{"compound": "rock-salt TaC", "space_group": "Fm-3m", "method": "PBE0", "K_0 [GPa]": 355, "experimental value": "bulk modulus 330 GPa (298 K, isothermal)"}
{"compound": "Cr3Si-type Mo3Si", "method": "r2SCAN meta-GGA", "K_0 [GPa]": 265}
{"compound": "matlockite-type PbBrF", "method": "vdW-DF-cx", "K_0 [GPa]": 48}
{"compound": "Lu2O3", "space_group": "Ia-3", "method": "r2SCAN+D4", "K_0 [GPa]": 165, "experimental value": "bulk modulus 161 GPa (powder, sonic resonance)"}
{"compound": "K2Hg(CN)4", "space_group": "No. 227", "method": "MS2", "K_0 [GPa]": 17}
{"compound": "tetragonal TlInSe2", "method": "DFT (PBE)", "K_0 [GPa]": 22}
{"compound": "dolomite CaMg(CO3)2", "space_group": "R-3", "method": "MS2, Reuss's bound, as under hydrostatic pressure", "K_0 [GPa]": 92, "experimental value": "bulk modulus 94 GPa (dolomite)"}
{"compound": "CuSe3Br", "space_group": "Pmna", "method": "revPBE+D3", "K_0 [GPa]": 30}
{"compound": "PbAlO(BO3)", "space_group": "Pnma", "method": "LDA, Reuss's bound, as under hydrostatic pressure", "K_0 [GPa]": 76}
{"compound": "bixbyite Sc2O3", "method": "r2SCAN+rVV10", "K_0 [GPa]": 186, "experimental value": "bulk modulus 154 GPa"}
{"compound": "KTP-type RbTiO(PO4)", "method": "PBE0", "K_0 [GPa]": 88}
{"compound": "cubic diamond (C)", "method": "r2SCAN meta-GGA", "K_0 [GPa]": 451, "experimental value": "bulk modulus 442 GPa (diamond, isothermal)"}